Simulation summary

SCAN run on NbCo2Si [Fm-3m] finished: net magnetic moment μ = 0.73 μ_B/atom
DFT-PBEsol run on Ga6 Mn1 Ni5 [No. 71], +1% isotropic strain within the (001) plane (remark: not the ground state) finished: net magnetic moment μ = 0.17 μ_B/atom
rVV10+SOC run on CsOsBr6 [R-3m] finished: net magnetic moment μ = 0.34 μ_B/atom
r2SCAN+SOC run on Ir1 Mo2 O6 [No. 164], under 10 GPa (remark: not the ground state) finished: net magnetic moment μ = 0.43 μ_B/atom
DFT-PBEsol run on Y2V2O7 [Fd-3m], +2.25% biaxial strain in the (111) plane, other dimensions held finished: net magnetic moment μ = 0.18 μ_B/atom
DFT-HSE06 run on alpha-Fe2O3 [R-3c], +2.25% shear strain between [11-20] and [0001] finished: net magnetic moment μ = 2.00 μ_B/atom [experiment: unstrained Fe2O3 (α (hematite), R-3c): saturation moment per atom 0.002 μB (in a saturating field, along perpendicular to [111], weak ferromagnetic moment of canted antiferromagnet)]
WC run on Ga2 Pu1 [No. 191], +1.5% isotropic strain within the (11-20) plane finished: net magnetic moment μ = 1.87 μ_B/atom
OFR2 run on Mn1 Nb2 Pt9 [No. 123] finished: net magnetic moment μ = 0.42 μ_B/atom
TASK run on F6 Mn1 Ti1 [No. 148] finished: net magnetic moment μ = 0.62 μ_B/atom
WC run on beta-USi2 [P6/mmm], +3% biaxial strain in the (10-10) plane finished: net magnetic moment μ = 0.53 μ_B/atom
DFT-PBEsol run on Co1 Ga1 Hf1 Rh1 [No. 216], +2.4% shear deformation between [110] and [001] finished: net magnetic moment μ = 0.22 μ_B/atom
DFT-r2SCAN run on Ru1 Ti3 [No. 225], under 5 GPa finished: net magnetic moment μ = 0.71 μ_B/atom
HSE06+D3(BJ) run on CuF3 [C2/m], +4.5% shear strain between [010] and [001] finished: net magnetic moment μ = 0.50 μ_B/atom
DFT-HSE06 run on FeNi4Zn2Sn [P4/mmm], on the lattice of FeIr4Zn2Sn finished: net magnetic moment μ = 0.75 μ_B/atom
BEEF-vdW run on Ga2 Ni1 Rh3 [No. 164], under uniaxial strain of -1% in the [1-100] direction finished: net magnetic moment μ = 0.24 μ_B/atom
DFT-PBEsol run on Co1 Cr4 Ga1 S8 [No. 216] (remark: doubtful) finished: net magnetic moment μ = 0.67 μ_B/atom
GAM run on Ni1 O3 V1 [No. 148] (remark: doubtful) finished: net magnetic moment μ = 0.20 μ_B/atom
HISS run on Al2 Co5 Zr1 [No. 166] (remark: doubtful: the run may have ended in a false, metastable or unconverged electronic or spin state) finished: net magnetic moment μ = 0.59 μ_B/atom
DFT-PBEsol run on Cr1 Fe1 Ir2 [No. 47] finished: net magnetic moment μ = 0.49 μ_B/atom
PBEsol+SOC run on RhAgP2O8 [C2/m], +3% biaxial strain in the (001) plane finished: net magnetic moment μ = 0.01 μ_B/atom
DFT-HSE06 run on MgMnF6 [Fm-3m], spins 90° spiral finished: net magnetic moment μ = 0.00 μ_B/atom
DFT (LDA) run on Co8 Ge1 [No. 139] finished: net magnetic moment μ = 1.17 μ_B/atom
DFT-PBEsol run on Al8 Cu4 Np1 [No. 139] (remark: doubtful) finished: net magnetic moment μ = 0.34 μ_B/atom
LDA+U+SOC run on Am1 Br1 O1, two-dimensional (2D) nanosheet, ε_biax = +0.75% in plane finished: net magnetic moment μ = 1.87 μ_B/atom
rVV10 run on S3 Se1 V1 Zr1 [No. 6], under uniaxial strain of -0.75% in the [010] direction finished: net magnetic moment μ = 0.17 μ_B/atom
WC run on CrTe2 [C2/m], spins parallel finished: net magnetic moment μ = 0.81 μ_B/atom [experiment: CrTe2 (P-3m1): saturation moment per atom 0.5667 μB]
DFT-PBEsol run on Mn5Ir [P4/mmm] (remark: doubtful) finished: net magnetic moment μ = 0.25 μ_B/atom
DFT-PBEsol run on Hf4 Mn5 Y1 [No. 123] finished: net magnetic moment μ = 0.48 μ_B/atom
DFT-PBEsol run on Co1 Mn1 S4 V1 [No. 8], parallel spin configuration finished: net magnetic moment μ = 0.16 μ_B/atom
BEEF-vdW run on Au3 Mn2 [No. 139] finished: net magnetic moment μ = 1.65 μ_B/atom
DFT-r2SCAN run on Mn1 Pt7 [No. 139] finished: net magnetic moment μ = 0.65 μ_B/atom
DFT (LDA) run on Cr1 Ra1 S2 [No. 129], magnetic ordering: ferromagnetic finished: net magnetic moment μ = 0.99 μ_B/atom